Calculated properties

formula & space group & case & expt. & theory & remark & result \\
\hline
wurtzite magnesium monosulfide & P6₃mc, no. 186 & - & - & HSE06@PBE & - & theoretical bandgap energy 4.49 eV \\
NaS₂ (disodium tetrasulfide) & I4̄2d, no. 122 & (110)-oriented surface, 6.9 Å thin film & - & optB88-vdW & - & theoretical bandgap energy 1.93 eV \\
pyrite iron disulphide & Pa3̄, no. 205 & (001)-oriented surface, 10.6 Å thin film & - & GGA-PBE & doubtful: it includes the strain energy of another functional's geometry & surface energy γ 1.07 J m⁻² \\
ordered Cs₀.₅Rb₀.₅H & R3̄m, no. 166 & (112̄0)-oriented surface, 4.4 Å thin film & - & HSE06@PBE & - & EA 0.73 eV \\
PbGeCSi & R3m, no. 160 & carbon-site phosphorus, x_P = 14.3% & - & GGA-PBE & - & cell length a 3.927 angstrom; c-axis length 19.16 angstrom; mean distance between the dopant and the closest atom 2.254 angstrom; volume change per atom 4.075 % \\
Al6C3SeS2 & - & (10-10) film, about 10 Å thick ({11-20} on the underlying hexagonal axes), with Sc for the outermost Al & - & GGA-PBEsol & - & theoretical bandgap energy 1.53 eV \\
Lu₂Si₃N₄O₃ & P4̄2₁m, no. 113 & - & - & GGA-PBE & - & V/N 11.7 Å³ per atom \\
ordered Rb₀.₅K₀.₅NbO₃ & Amm2, no. 38 & - & - & MACE-MPA-0 (machine-learned potential) & - & ΔEf -2.56 eV atom⁻¹ \\
PbF₄ (lead(IV) fluoride) & I4/mmm, no. 139 & - & a = 4.247, c = 8.03 Å (diffraction), density = 6.7 g/cm³ (tetragonal, 298 K) & r2SCAN+D3(BJ) & - & cell length a 4.285 angstrom; crystallographic density Dx 6.534 g/cc; mean nearest-neighbor separation 2.039 angstrom; avg. interlayer spacing 3.920 angstrom \\
YBiSSe₂ & R3m, no. 160 & sheet, 3-layer-thick film & - & PBE+D3(BJ) & - & mean nearest-neighbor separation 2.784 angstrom; z_max − z_min of the atomic positions 25.43 angstrom; avg. interlayer spacing 9.418 angstrom \\
CoAgAl2 & P4/mmm & (110) surface, 6.0 Å film & - & GGA-PBEsol & - & work function φ 4.80 eV \\
TiMnGa₂ & Pmmm, no. 47 & (110)-oriented surface, 8.8 Å thin film & - & LDA & doubtful: it includes the strain energy of another functional's geometry & surface energy γ 1.71 J m⁻² \\